Simulation summary

HfAl5 in Cmmm by HSE06 hybrid DFT => volume 16.9 Å³/atom
ordered In0.75Al0.25As in P3m1, no. 156 by SCAN+rVV10 => volume 26.6 Å³/atom
CsKH2Cl4 in I422, no. 97 by r2SCANh => volume 27.3 Å³/atom
AgBiF4 in I41/amd, no. 141 by PET-MAD-S 1.6 (machine-learned potential) => volume 15.1 Å³/atom
KZnP in P-6m2, no. 187 by r2SCAN meta-GGA => volume 24.2 Å³/atom; vs experiment: KZnP (P63/mmc): volume = 24.48 Å³/atom (diffraction)
HfTiNbN3 in I4mm, no. 107, at p = 4.5 GPa by HSE06 hybrid DFT => volume 10.5 Å³/atom
copper(I) tetracyanoborate (CuBC4N4) in P-43m, no. 215 by r2SCAN meta-GGA => volume 15.6 Å³/atom
Pb4ZnSe2Te3 in R3m, no. 160 by GFN1-xTB (tight binding) => volume 27.6 Å³/atom
BeCdHgS3 in Cm by PET-OMAD-S+D3(BJ) (machine-learned potential) => volume 20.1 Å³/atom
Tl2PbI4 in C2/m by DFT (PBEsol) => volume 40.8 Å³/atom
scandium orthoaluminate (ScAlO3) in Pm-3m, no. 221 by DFT (PBEsol) => volume 9.4 Å³/atom; vs experiment: ScAlO3 (Pnma): volume = 9.30 Å³/atom (diffraction)
Ag2LiAsTe4 in I-4 by HSE06 hybrid DFT => volume 31.1 Å³/atom
NaYIn2Cl6 in R3, no. 146 by r2SCAN meta-GGA => volume 29.6 Å³/atom
V4WCr in P4/mmm, no. 123 by HSE06 hybrid DFT => volume 13.1 Å³/atom
ordered In0.75Ga0.25Se in R3m, no. 160, -1.5% (0001) biaxial strain by r2SCAN+D3(BJ)-ATM => volume 27.9 Å³/atom
SrPtO3 in Imma, no. 74, -1% (100) biaxial strain by DFT (PBEsol) => volume 12.2 Å³/atom
NiAl in P6/mmm by EAM (force field) => volume 16.3 Å³/atom; vs experiment: NiAl (Pm-3m): volume = 11.96 Å³/atom (diffraction)
HgZnSSe in R3m, no. 160, -1% (0001) biaxial strain by PET-OMAD-S (machine-learned potential) => volume 23.5 Å³/atom
ordered Sc0.5Al0.5N in P3m1, no. 156, at p = 2.5 GPa by DFT (PBEsol) => volume 12.1 Å³/atom
VRuGa in I4mm, no. 107 by r2SCAN+rVV10 => volume 13.4 Å³/atom
RhGe2 in I4/mcm, no. 140 by DFT-LDA => volume 15.2 Å³/atom
Nb6AlIn2C3 in Cm, no. 8 by HSE06 hybrid DFT => volume 15.2 Å³/atom
SrAlSi in P4/nmm, no. 129 by rev-vdW-DF2 => volume 23.5 Å³/atom
Pd5Ag4 in I4/mmm, no. 139 by EAM (force field) => volume 15.6 Å³/atom